Calculated properties

| compound | symmetry | case | theory | CBM depth below vacuum [eV] | experimental value |
|---|---|---|---|---|---|
| α-cristobalite SiO2 | P41212 | (001) surface, 15.8 Å film | HSE06@PBE | 3.8 | SiO2 (phase not stated): electron affinity 0.9 eV |
| rock-salt SrTe | Fm-3m | (110) surface, 11.7 Å film | PW91 | 2.7 | SrTe (Fm-3m): electron affinity 2.4 eV (temperature dependence of conductivity and thermionic emission) |